r2SCAN run on GaInIr3S2 (R-3m) finished: mass density = 11.35 g cm⁻³, decomposition energy ΔEd (compound minus competing phases) = 107 meV/atom, cohesive energy of the solid = 5.00 eV atom⁻¹, D(EF) = 0.63 per eV per atom
HSEsol run on CdB2Te4 (I-4) finished: calculated minimum direct band gap = 2.01 eV, mass density = 6.09 g cm⁻³, decomposition energy ΔEd (compound minus competing phases) = 207 meV/atom
r2SCAN run on BaUO4 (R-3m) finished: formation energy = -3.4 eV atom⁻¹; vs measured: BaUO4 (Pbcm): formation enthalpy = -1988.2 kJ/mol (298 K)
r²SCAN+rVV10 run on cesium monosilicide (CsSi) (C2/c) finished: V/N = 38 Å3/atom; vs measured: CsSi (P-43n): volume = 38.53 Å³/atom (293 K, diffraction)
r2SCAN run on Li5YS4 (P21/m) finished: V/N = 18 Å3/atom
PBE run on BeIr5Sc2B2 (P4/mbm) finished: mass density = 13.96 g cm⁻³, decomposition energy ΔEd (compound minus competing phases) = -81 meV/atom, cohesive energy of the solid = 6.93 eV atom⁻¹, D(EF) = 0.31 per eV per atom
r2SCAN run on FeMnSm2O6 (P21/c) finished: spin polarisation of the current along its most favourable direction = 0.0 %, largest altermagnetic band splitting = 0.00 eV, mean altermagnetic spin-splitting energy ⟨ΔE⟩ = 0.000 eV, energy by which the lowest altermagnetic ordering is favored over its best non-AM competitor = 0.0 meV per magnetic atom
PBE run on Al6C3N2 (R-3m) finished: formation energy = -0.5 eV atom⁻¹
r2SCAN run on CdHgB4O8 (P-4) finished: bulk modulus K = 192 GPa
r2SCAN run on VYSr2O6 (P21/c) finished: magnetic moment per atom = 0.0 μ_B/atom
HSE06 run on CaGa2O7B2 (Ama2) finished: calculated minimum direct band gap = 5.84 eV, mass density = 3.17 g cm⁻³, decomposition energy ΔEd (compound minus competing phases) = 18 meV/atom
r2SCAN run on PtPdMn (P4/mmm) finished: mass density = 13.36 g cm⁻³, decomposition energy ΔEd (compound minus competing phases) = 54 meV/atom, cohesive energy of the solid = 4.81 eV atom⁻¹, D(EF) = 0.27 per eV per atom
r²SCAN+rVV10 run on potassium fluorochromate (KCrO3F) (Cc) finished: V/N = 15 Å3/atom
r²SCAN+U+rVV10 run on manganese(III) fluoride (MnF3) (R-3) finished: calculated energy gap = 0.7 eV
r²SCANh run on NiLa2KO5 (P21/c) finished: V/N = 15 Å3/atom
r2SCAN run on MgNiO2 (C2/m) finished: maximum atomic magnetic moment μ_max = 1.64 μB, volume magnetization μ0M = 0.38 T, energy advantage of parallel spin alignment over the best alternative arrangement = -78 meV per magnetic atom
r2SCAN run on Ga5Mn5Li2 (P4/mmm) finished: bulk modulus K = 61 GPa
r2SCAN run on lithium calcium germanate (Li2CaGeO4) (I-42m) finished: V/N = 11 Å3/atom; vs measured: volume = 10.89 Å³/atom (diffraction)
r2SCAN run on Sn2GaNaS6 (I-42d) finished: magnetic moment per atom = 0.0 μ_B/atom
r²SCAN+rVV10 run on IrGaSe (P21/c), no spin finished: formation energy = -0.4 eV atom⁻¹
G0W0@r²SCAN run on tetragonal lithium metaborate, start: r²SCAN finished: G0W0-corrected r2SCAN minimum direct band gap = 10.92 eV, direct QP gap minus fundamental QP gap (G_0W_0 from r2SCAN) = 0.07 eV; vs measured: LiBO2 (P21/c): optical gap = 7.56 eV (vacuum-UV transmission cutoff)
r2SCAN run on RbCsO (F-43m) finished: mass density = 3.86 g cm⁻³, decomposition energy ΔEd (compound minus competing phases) = 29 meV/atom, cohesive energy of the solid = 2.48 eV atom⁻¹
r²SCAN+rVV10 run on GaCsB2O5 (C2) finished: V/N = 16 Å3/atom
r2SCAN run on SnRu2Th (Fm-3m) finished: formation energy = -0.4 eV atom⁻¹